First-principles data

Q: What does DFT-HSE06 give for Sr2Pb in P6_3/mmc?
A: The volume per atom is 37.5 Å^3/atom.
Measurements on Sr2Pb (Pnma) find a volume of 38.47 Å³/atom (diffraction).

Task: estimate the DFT-r2SCAN result for Zn2TeO5 in Cmcm.
Answer: net magnetization 0.00 μ_B/atom

Q: What does Boltzmann equation in PET-MAD, on a structure that the potential relaxed and DFT didn't give for Zn3BeSe4 in P-4m2 (temperature: 300)?
A: The orientationally averaged κph at room temperature from the BTE with MLIP force constants is 16.22 W/m·K, the κL along the highest-κL direction (BTE, MLIP, 300 K) is 17.31 W/m·K, the κL along the lowest-κ direction at room temperature (MLIP, BTE) is 14.04 W/m·K, the lattice thermal conductivity anisotropy ratio κ_max/κ_min at room temperature (BTE, machine-learned potential) is 1.23, the isotopically pure mean κL at room temperature (MLIP, BTE) is 17.18 W/m·K and the mode-averaged relative phonon linewidth ⟨Γ/ω⟩ (MLFF + BTE, 300 K) is 0.82 %.

Task: estimate the r2SCAN+rVV10 result for the (11-26) surface of B2AsP in R3m (remark: may be polar).
Answer: surface formation energy 2.00 J/m2

Task: estimate the r2SCAN+rVV10 result for OsN3F2 in P-1.
Answer: formation energy per atom -0.74 eV per atom

Q: What does r2SCAN+D4 give for Bi2CdS4 in R-3m?
A: The volume per atom is 24.5 Å^3/atom.

Task: estimate the anisotropic Eliashberg theory in r2SCAN result for Li3MgSi4 in C2.
Answer: anisotropic Eliashberg Tc (r2SCAN) 4.0 K

Q: What does DFT-HSE06 give for Ba6Ni5O15 in R32 (temperature: 300) (remark: without scattering by spins)?
A: The phonon thermal conductivity in the direction of highest conductivity at room temperature from HSE06 Boltzmann transport calculations is 2.75 W/m·K, the isotopically pure mean κL at room temperature (HSE06, BTE) is 2.15 W/m·K, the 300 K lattice thermal conductivity (LTC) along a from the Peierls–Boltzmann equation using HSE06 is 1.84 W/m·K, the κL along b at room temperature (BTE, HSE06) is 1.84 W/m·K and the c-axis κl at room temperature obtained by solving the BTE at the HSE06 level is 2.75 W/m·K.

Q: What does rev-vdW-DF2 give for Ge2TeSe in R3m?
A: The net magnetization is 0.00 μ_B/atom.

Task: estimate the DFT-HSE06 result for MgGa2SiP4 in I-42m.
Answer: frequency of the highest optical mode at Γ calculated with the HSE06 hybrid functional, neglecting LO–TO splitting 482 cm^-1, HSE06 IIR of the most intense line 874 km/mol per formula unit, total IR intensity per unit volume (HSE06) 19.31 km/mol per Å³, HSE06 intensity of the strongest IR band as a share of the total IR intensity 27 % and frequency ω of the mode with the highest IR intensity at the HSE06 level 482 cm^-1

Q: What does r2SCAN+U give for beta-MnO2 in P42/mnm?
A: The shear modulus is 118 GPa and the modulus of elasticity is 306 GPa.

Q: What does DFT-r2SCAN give for body-centered cubic molybdenum?
A: The r2SCAN resistivity of a square wire of width 8 nm at room temperature, including any spin-orbit correction is 14.1 μΩ·cm, the Drude relaxation time at room temperature (r2SCAN, with any spin-orbit correction) is 11.9 fs, the phonon-limited resistivity at 77 K from the Ziman formula (r2SCAN, including any spin-orbit correction) is 0.59 μΩ·cm, the r²SCAN intraband plasma frequency with spin-orbit coupling correction, if any is 8.67 eV, the temperature coefficient of the phonon-limited resistivity at room temperature (r2SCAN, with any spin-orbit correction) is 0.381 % per K and the ratio of worst-direction to best-direction resistivity in r2SCAN, after any SOC correction is 1.00.

Q: What does DFT-HSE06 give for Be2GeSiN4 in P-4m2 (temperature: 300)?
A: The c-axis κl at room temperature obtained by solving the BTE at the HSE06 level is 56.09 W/m·K.

Q: What does r2SCAN+rVV10 give for Sb4Se5S in P21/m?
A: The volume per atom is 27.5 Å^3/atom.

Task: estimate the r2SCAN+U result for Rh2O3(II)-type chromium(III) oxide.
Answer: formation energy per atom -2.33 eV per atom
As measured, Cr2O3 (R-3c) has a formation enthalpy of -1139.7 kJ/mol, or -2.3624 eV/atom (298 K).

Q: What does DFT-r2SCAN give for Sr3CaAl2Ir2SbAsO6 in P4mm?
A: The formation energy per atom is -2.38 eV per atom.

Task: estimate the r2SCAN+rVV10 result for the (011) surface of KNaAl2Sb8 in Pmn2_1 (remark: perhaps lowered by a distortion).
Answer: surface formation energy 0.55 J/m2

Task: estimate the DFT-r2SCAN result for CoAlO3 in R3c.
Answer: fully quasi-harmonic mean linear thermal expansivity at room temperature computed with r2SCAN 5.1 10⁻⁶/K, percentage of the positive CTE contribution offset by negative-Grüneisen modes at room temperature (r2SCAN) 0.00 % and phonon thermal conductivity divided by linear expansion coefficient at room temperature from r2SCAN 12.11 MW/m

Q: What does DFT-r2SCAN give for Y6MgNi2 in Immm?
A: The density is 4.81 g/cm^3, the E_hull (compound itself excluded from the hull) is 15 meV atom⁻¹, the cohesive energy is 4.16 eV per atom and the Fermi-level density of states is 1.07 per eV per atom.

Task: estimate the DFT-r2SCAN result for Ba7Bi6InO21 in R-3.
Answer: net magnetization 0.00 μ_B/atom

Task: estimate the phonons alone in r2SCAN, at 300 K result for PmMgIr in P21/m.
Answer: electron λ_mfp(300 K) 9.3 nm

Task: estimate the r2SCAN+rVV10 result for LiGa3As2Se2 in P-4m2.
Answer: density 4.79 g/cm^3, E_hull (compound itself excluded from the hull) 13 meV atom⁻¹ and cohesive energy 3.51 eV per atom

Q: What does r2SCAN+D4 give for TiO(SeO3) in C2/c?
A: The volume per atom is 13.1 Å^3/atom.

Q: What does the bands' velocities (r2SCAN, with PBEsol's spin-orbit correction) give for Au3In2Ga in Cmcm?
A: The r²SCAN intraband plasma frequency with spin-orbit coupling correction, if any is 6.65 eV.

Task: estimate the DFT-PBEsol result for Pt3Ag2CdH2 in P4/mmm.
Answer: density 14.77 g/cm^3, E_hull (compound itself excluded from the hull) 89 meV atom⁻¹ and Fermi-level density of states 0.22 per eV per atom

Task: estimate the DFT-r2SCAN result for the (11-23) surface of IrBe in P-6m2.
Answer: work function φ 4.94 eV

Task: estimate the r2SCAN+rVV10 result for Mg3HgSb8 in C222.
Answer: shear modulus 14 GPa and modulus of elasticity 36 GPa

Q: What does DFT-r2SCAN give for CaAs2P in P-1 (spin polarization neglected)?
A: The density is 4.09 g/cm^3, the cohesive energy is 3.50 eV per atom and the Fermi-level density of states is 0.006 per eV per atom.

Task: estimate the DFT-r2SCAN result for Tl2HgCdO4 in P4/mmm.
Answer: shear modulus 28 GPa and modulus of elasticity 78 GPa

Task: estimate the DFT-HSE06 result for HgAl2Ge2O6 in P-31m.
Answer: ion-clamped dielectric constant 3.34, lowest optical phonon frequency ω_opt(Γ) 77 cm^-1 and ω_max(Γ) with LO–TO splitting 840 cm^-1

Task: estimate the r2SCAN, from the Fermi surface result for Cu2Au in Cmmm.
Answer: mean plasma frequency 7.78 eV

Q: What does DFT-HSE06 give for PtS in P6222?
A: The calculated Eg (direct) is 1.11 eV.
In experiments on PtS (P42/mmc), the optical gap is 0.8 eV (300 K, direct).